- Cu (Fm-3m): DFT (r2SCAN) density of states within about 0.2 eV of the Fermi energy 0.276 states/eV per atom, mean Fermi speed 11.78 10⁵ m/s
- SrCd2F6 (P-3m1): SevenNet-l3i5 (machine-learned potential) volume 15 Å³ per atom
- Li13Sn5 (P-3m1), [1-100] axis strained uniaxially by +1.6%: PET-OMAD-S (machine-learned potential) volume 18 Å³ per atom; vs measured: unstrained Li13Sn5 (P-3m1): volume 18.20 Å³/atom (diffraction)
- Mg2SnGeO6 (R3), [11-20] axis strained uniaxially by +1%: rigid-ion Morse (force field) strain energy per atom 0.868 meV/atom, uniaxial tensile stress (negative in compression) 2.559 GPa
- CuAlTe2 (R-3m): DFT-PBEsol volume 22 Å³ per atom
- Cu7Ni (Fm-3m), (001)-plane biaxial strain: -0.8%: DFT-PBEsol volumetric mass density 9.384 g/cc, average nearest-neighbor distance 2.491 Å, shortest Ni–neighbor distance in the first coordination shell 2.491 Å, maximum distance from Ni to its first-shell neighbors 2.515 Å, out-of-plane strain ε_⊥ for the (001) orientation 1.122 %
- cubic BaZrO3, 8 GPa, initial space group Pm-3m: rigid-ion Morse (force field) volume 14 Å³ per atom; vs measured: BaZrO3 (Pm-3m) at ambient pressure: volume 14.73 Å³/atom (diffraction)
- NaFe5Ta4O18 (Cm): PBE+U volume 11 Å³ per atom
- SbGa2N2As (I-4m2): RPBE+D3 computed electronic band gap 0.0 eV
- InAgO (Cmme): DFT-PBE density of states within about 0.4 eV of the Fermi energy 0.134 states/eV per atom
- Ca2LaFeO6 (R-3), -3.6% (0001) biaxial strain, out-of-plane dimension fixed: DFT-PBE magnetic moment 0.3 Bohr magnetons per atom
- Zr2MoRu3Si3 (Amm2): DFT (r2SCAN) ΔE_f -0.8 eV/atom
- Ga5Al2NAs6 (Cm): DFT-PBEsol volumetric mass density 4.909 g/cc, average nearest-neighbor distance 2.330 Å, average distance from the N site to its 4 nearest neighbors 2.205 Å
- NbRuO4 (Cmmm), (010)-plane biaxial strain: -1%: PET-MAD-S 1.6 (machine-learned potential) strain energy per atom 4.146 meV/atom, ⟨σ_∥⟩ (tension positive) -6.137 GPa
- MgCdS2 (R3m), -1% biaxial strain in the (0001) plane: DFT-PBEsol out-of-plane strain ε_⊥ for the (0001) orientation 0.896 %
- Ba3ZrTi2O9 (Pmm2), +3.38% shear strain between [100] and [010]: DFT-PBE strain energy per atom 5.005 meV/atom, τ_shear 3.393 GPa
- YSc3AlInAs6 (Pmm2): revTPSS density of states within about 0.4 eV of the Fermi energy 0.211 states/eV per atom
- Cd2Zn2S3Se (P3m1): DFT-PBE ΔE_f -0.7 eV/atom
- Sb2Se3 (Pnma), (100)-plane biaxial strain: -1%: PBE+D3(BJ) m_h* (harmonic average over directions) 0.406 m_0, strain energy per atom 1.423 meV/atom, ⟨σ_∥⟩ (tension positive) -0.844 GPa
- NaKMnF4 (I4mm): CHGNet 0.3.0+D3(BJ) (machine-learned potential) lowest zone-centre optic mode frequency (negative when imaginary) -122.8 cm^-1
- K2ReCl3Br3 (R3m): DFT-PBE magnetic moment 0.3 Bohr magnetons per atom
- CuInSn2O6 (Amm2): DFT (r2SCAN) a 7.962 Å, length of lattice vector b 5.640 Å, c lattice constant 5.974 Å, volumetric mass density 6.336 g/cc, average nearest-neighbor distance 2.019 Å
- Ru4BiP (P4mm): PET-OMat-S (machine-learned potential) (remark: without LO-TO splitting) maximum zone-center phonon frequency (no LO-TO splitting) 459 cm^-1
- NbMnN (I41md), (001)-plane biaxial strain: +1%: DFT-PBEsol magnetic moment 0.0 Bohr magnetons per atom
- BaPbTi2O6 (Amm2), pressure: 9 GPa: PBEsol+U (remark: doubtful) m_h* (harmonic average over directions) 0.809 m_0
- Li3LaBi2 (P-3m1), -2% biaxial strain in the (0001) plane: PBE+D3(BJ) (remark: without LO-TO splitting) maximum zone-center phonon frequency (no LO-TO splitting) 407 cm^-1
- CuPt-ordered In2AsSb (R3m): DFT-PBEsol volume 32 Å³ per atom
- MgCd5S3Se3 (Pm): MACE-MPA-0 (machine-learned potential) volume 28 Å³ per atom
- Zr3Si3N8 (P-6): DFT (r2SCAN) computed minimum vertical band gap 2.569 eV
- TaNbVN3 (P3m1), (0001)-plane biaxial strain: +1.2%: SevenNet-0 (machine-learned potential) volume 11 Å³ per atom
- FeHf2NbO8 (Cmm2): DFT-PBEsol largest on-site spin moment 3.781 μB
- L21 NbFe2Al, (001)-plane biaxial strain: +0.75%: DFT-PBE strain energy per atom 1.690 meV/atom, ⟨σ_∥⟩ (tension positive) 3.151 GPa